First-principles data

[r2SCAN] Cu3W2Zn (#123), cell parameters taken from W2Ir3Zn: resistivity from phonons at 300 K (in the basal plane) = 15.02 μΩ cm, resistivity from phonons at 300 K (along c) = 39.52 μΩ cm, electron-phonon coupling constant λ = 0.545, electrons' mean free path at 300 K = 7.561 nm
[r2SCAN] Pt2SrTi2 (#139), cell parameters taken from SrZr2Pt2: resistivity from phonons at 300 K (in the basal plane) = 26.20 μΩ cm, resistivity from phonons at 300 K (along c) = 51.38 μΩ cm, electron-phonon coupling constant λ = 0.285, electrons' mean free path at 300 K = 7.010 nm
[r2SCAN] Al3CuSc2 (#166): resistivity from phonons at 300 K (in the basal plane) = 17.22 μΩ cm, resistivity from phonons at 300 K (along c) = 13.40 μΩ cm, electron-phonon coupling constant λ = 0.300, electrons' mean free path at 300 K = 7.381 nm
[r2SCAN] GaLaZn (#129): resistivity from phonons at 300 K (in the basal plane) = 28.59 μΩ cm, resistivity from phonons at 300 K (along c) = 114.8 μΩ cm, electron-phonon coupling constant λ = 0.323, electrons' mean free path at 300 K = 7.341 nm
[PBEsol] BaN2 (#139): resistivity from phonons at 300 K (in the basal plane) = 24.32 μΩ cm, resistivity from phonons at 300 K (along c) = 10.82 μΩ cm, electron-phonon coupling constant λ = 0.470, electrons' mean free path at 300 K = 6.788 nm
[r2SCAN] In3LiSc3Si2 (#189), cell parameters taken from Sc3CuIn3Si2: resistivity from phonons at 300 K (in the basal plane) = 34.27 μΩ cm, resistivity from phonons at 300 K (along c) = 40.42 μΩ cm, electron-phonon coupling constant λ = 0.347, electrons' mean free path at 300 K = 6.427 nm
[PBEsol] RuPt3 (P4/mmm): resistivity from phonons at 300 K (in the basal plane) = 8.495 μΩ cm, resistivity from phonons at 300 K (along c) = 12.53 μΩ cm, electron-phonon coupling constant λ = 0.375, electrons' mean free path at 300 K = 6.460 nm
[PBEsol] Ti2CN (I41/amd): resistivity from phonons at 300 K (in the basal plane) = 11.77 μΩ cm, resistivity from phonons at 300 K (along c) = 18.67 μΩ cm, electron-phonon coupling constant λ = 0.393, electrons' mean free path at 300 K = 7.842 nm
[PBEsol] CN3Nb2Ta2 (#156), cell parameters taken from Nb2Mo2CN3: resistivity from phonons at 300 K (in the basal plane) = 33.77 μΩ cm, resistivity from phonons at 300 K (along c) = 276.5 μΩ cm, electron-phonon coupling constant λ = 0.859, electrons' mean free path at 300 K = 2.956 nm
[r2SCAN] AsC2InMo4 (#187) (remark: doubtful): resistivity from phonons at 300 K (in the basal plane) = 53.97 μΩ cm, resistivity from phonons at 300 K (along c) = 221.0 μΩ cm, electron-phonon coupling constant λ = 1.213, electrons' mean free path at 300 K = 1.639 nm
[r2SCAN] AgGaTe2 (R-3m) (remark: doubtful): resistivity from phonons at 300 K (in the basal plane) = 76.54 μΩ cm, resistivity from phonons at 300 K (along c) = 78.07 μΩ cm, electron-phonon coupling constant λ = 1.404, electrons' mean free path at 300 K = 1.922 nm
[r2SCAN] AsNTi2 (#194): resistivity from phonons at 300 K (in the basal plane) = 26.18 μΩ cm, resistivity from phonons at 300 K (along c) = 27.27 μΩ cm, electron-phonon coupling constant λ = 0.247, electrons' mean free path at 300 K = 9.938 nm
[r2SCAN] CaCu2Ge2 (#139): resistivity from phonons at 300 K (in the basal plane) = 12.15 μΩ cm, resistivity from phonons at 300 K (along c) = 7.260 μΩ cm, electron-phonon coupling constant λ = 0.309, electrons' mean free path at 300 K = 12.82 nm
[PBEsol] LaPtGe (I41md): resistivity from phonons at 300 K (in the basal plane) = 138.1 μΩ cm, resistivity from phonons at 300 K (along c) = 138.0 μΩ cm, electron-phonon coupling constant λ = 0.931, electrons' mean free path at 300 K = 1.936 nm [lab value: electron–phonon coupling constant 0.67 (tetragonal LaPtSi-type, ordered ternary variant of alpha-ThSi2, by McMillan's formula, specific heat and Tc)]
[r2SCAN] ordered Zr0.5Ti0.5Al3 (#123): resistivity from phonons at 300 K (in the basal plane) = 11.11 μΩ cm, resistivity from phonons at 300 K (along c) = 11.59 μΩ cm, electron-phonon coupling constant λ = 0.367, electrons' mean free path at 300 K = 9.386 nm
[r2SCAN] CaMgZn2Al2 (P-3m1), on the lattice of BaMgZn2Al2: resistivity from phonons at 300 K (in the basal plane) = 23.31 μΩ cm, resistivity from phonons at 300 K (along c) = 38.35 μΩ cm, electron-phonon coupling constant λ = 0.727, electrons' mean free path at 300 K = 5.699 nm